First-principles data

Q: What does DFT-r2SCAN give for Sn3Ge5 in Pm, no. 6 (+0.5% equibiaxial strain in (001))?
A: The density of states within about 0.2 eV of the Fermi energy is 0.086 states/eV per atom, the E_strain is 0.381 meV atom⁻¹ and the average in-plane normal stress (+ tensile, − compressive) is 0.588 GPa.

Task: estimate the DFT-PBEsol result for α-quartz SiO2 (remark: without LO-TO splitting).
Answer: highest Γ-point phonon frequency 1140 cm^-1
Experiment gives it a highest zone-centre phonon of 1157 cm⁻¹ (1.5 K, infrared reflectivity fit).

Q: What does rev-vdW-DF2 give for SnReSe2Te2 in Pm, no. 6?
A: The volume per atom is 26 Å³ per atom.

Task: estimate the rev-vdW-DF2 result for ZrWS2 in Pmm2, no. 25 (ε_[010] = -1%, uniaxial).
Answer: volume per atom 16 Å³ per atom